## cubic MnPt₂Al (Fm-3m)
rSCAN results
total magnetic moment per atom: 1.12 μ_B/atom

## monoclinic La₂ScAlO₆ (C2/m)
DFT-PBEsol results
computed minimum direct band gap: 3.984 eV

## MgGaAlO4 (Imma)
DFT-PBE results
hole eff. mass (directional harmonic avg.): 1.691 mₑ

## CdSiSb2 (P4/mmm)
DFT-PBEsol results
remark: doubtful
Fermi velocity averaged over the Fermi surface: 9.335 10⁵ m/s

## Cs2YAgCl6 (Fm-3m), +1% biaxial strain in the (001) plane
DFT-PBEsol results
hole eff. mass (directional harmonic avg.): 0.826 mₑ
E_strained − E_unstrained: 0.627 meV/atom
mean in-plane stress (negative in compression): 0.395 GPa

## rhombohedral KH₃F₄ (R-3c), +4.5% uniaxial strain along [1-100]
HSE06@PBE results
computed bandgap: 9.57 eV

## zincblende AlAs
DFT-PBEsol results
CBM effective mass: 0.31 mₑ
experimental value: electron mass 0.35 m_e (density-of-states, approximate)

## wurtzite GaN (P63mc), +2% uniaxial strain along [1-100], other dimensions held
PBE0@PBE results
computed minimum direct band gap: 3.670 eV
experimental value: unstrained GaN (P63mc): band gap 3.34 eV